| Compound | Space group | Case | Method | Remark | Result | experimental value |
|---|---|---|---|---|---|---|
| Nb4CN3 | Pm | - | PBE | - | V/N 12.0 Å3/atom | - |
| trigonal MgCdZnS3 | P3m1, No. 156 | - | PBE | - | formation energy from the elements -0.93 eV per atom | - |
| hexagonal YVCo3C | P6/mmm, No. 191 | - | PBE | - | V/N 12.4 Å3/atom | - |
| cubic CdHgV4O8 | F-43m, No. 216 | - | PBE | not the ground state; doubtful | density of states N(E) averaged over approximately EF ± 0.4 eV 0.707 states/eV per atom; spin polarisation in the vicinity of the Fermi level 95.23 % | - |
| tetragonal Be3MgO4 | I-42m, No. 121 | - | revPBE | - | effective mass of electrons 0.45 mₑ | - |
| hexagonal gallium monophosphide | - | +1.5% [1-100] uniaxial strain, lateral dimensions fixed | GW (G0W0 from PBE) | - | theoretical VBM–CBM gap 1.98 eV | GaP (P63mc): band gap 2.19 eV (nanostructure, film, 10 K, photoluminescence excitation) |
| cobaltous chloride (CoCl2) | - | nanosheet, uniaxial strain of +2% in the sheet plane, transverse to the shortest primitive vector, no Poisson relaxation | MACE-MPA-0 (machine-learned potential) | without LO-TO splitting | highest phonon wavenumber at q = 0 (without LO–TO splitting) 217 1/cm | - |
| cubic Cs2NaLuCl6 | Fm-3m, No. 225 | in the unit cell of Cs2NaLaCl6 | PBE0@PBE | - | theoretical VBM–CBM gap 7.06 eV | - |
| WMoSe4 | Pmmn | - | r2SCAN+D3(BJ)-ATM | - | min. optical phonon freq. at Γ (imag. as negative) 21.69 1/cm | - |
| trigonal TaMoS2Se2 | P3m1, No. 156 | - | optB88-vdW | - | DOS at the Fermi level 0.492 states/eV per atom | - |
| rutile vanadium(IV) oxide | - | - | PBEsol | - | V/N 9.6 Å3/atom | volume 9.77 Å³/atom (diffraction) |
| tetragonal BaAl2 | P4/nmm, No. 129 | - | PBE | - | min. optical phonon freq. at Γ (imag. as negative) 77.01 1/cm | - |
| orthorhombic HfZr2TiO8 | Pmm2, No. 25 | - | SCAN | - | theoretical Eg (direct) 2.139 eV | - |
| orthorhombic CaHfPt2 | Amm2, No. 38 | in the unit cell of BaHfPt2 | LDA | - | mean nearest-neighbour distance 2.775 Å; mean distance between the calcium site and the 5 closest atoms 3.102 Å | - |
| monoclinic MgCd2SeTe2 | Cm, No. 8 | - | PBEsol | - | bulk modulus B0 43 GPa | - |
| t-hafnium(IV) oxide | - | - | PBE | - | theoretical VBM–CBM gap 4.87 eV | HfO2 (phase not stated): band gap 5.68 eV |
| tetragonal Sn3MgO4 | P4mm, No. 99 | - | PBE+D3(BJ) | - | density 5.345 g/cm3; mean nearest-neighbour distance 2.146 Å; lattice parameter a 3.870 Å; lattice constant c 9.218 Å; mean distance between the magnesium site and the 4 closest atoms 1.984 Å | - |
| monoclinic TiNbVN3 | C2, No. 5 | - | PBEsol | - | total magnetic moment per atom 0.05 μ_B/atom | - |
| tetragonal ordered HgCl0.5I0.5 | I4mm, No. 107 | +3% [110] uniaxial strain, lateral dimensions fixed | PBEsol+D3 | - | theoretical Eg (direct) 2.544 eV | - |
| trigonal Ir3Co7 | P3m1, No. 156 | pressure: 2.5 GPa | r2SCAN | - | V/N 12.0 Å3/atom | - |
| orthorhombic GeSc2Se2Te2 | Imm2, No. 44 | pressure: 3 GPa | PBE | - | lattice parameter a 5.557 Å; b 5.715 Å; lattice constant c 11.14 Å; density 5.405 g/cm3; mean nearest-neighbour distance 2.690 Å; smallest first-neighbour distance of germanium 2.605 Å | - |
| rhombohedral Li2Cl3 | R-3c, No. 167 | - | revPBE | doubtful: it includes the strain energy of another functional's geometry | formation energy from the elements -1.24 eV per atom | - |
| Ta2Ru2CN3 | P3m1 | - | PBE | - | density of states N(E) averaged over approximately EF ± 0.2 eV 0.619 states/eV per atom | - |
| alpha-quartz silicon(IV) oxide | - | - | PBE | - | V/N 13.4 Å3/atom | volume 12.56 Å³/atom (diffraction) |
| trigonal CaCd3Zn2S6 | P3m1, No. 156 | - | LDA | - | mh* (harmonic average over directions) 0.534 mₑ | - |
| monoclinic germanium carbide (GeC) | Cm, No. 8 | - | GFN1-xTB (tight binding) | - | density of states N(E) averaged over approximately EF ± 0.2 eV 0.243 states/eV per atom | - |
| monoclinic K2CrF5 | C2/m, No. 12 | - | PBE+U | - | V/N 15.9 Å3/atom | - |
| trigonal PtSiCSn | P3m1, No. 156 | - | rev-vdW-DF2 | - | formation energy from the elements 0.14 eV per atom | - |
| orthorhombic InAl2P3 | Pmm2, No. 25 | (010)-plane biaxial strain: -2.4% | PBE | - | min. optical phonon freq. at Γ (imag. as negative) 57.97 1/cm | - |
| CsLiCrO4 | F-43m | +3% biaxial strain in the (111) plane | PET-MAD-S 1.6 (machine-learned potential) | - | strain energy per atom 6.984 meV per atom; mean in-plane stress (negative in compression) 1.964 GPa | - |
| Mn2Rh2SbIn3 | Pm | - | PBE | - | total magnetic moment per atom 0.00 μ_B/atom | - |
| monoclinic Mg2MnGaAl2 | C2/m, No. 12 | - | PBE | - | V/N 16.8 Å3/atom | - |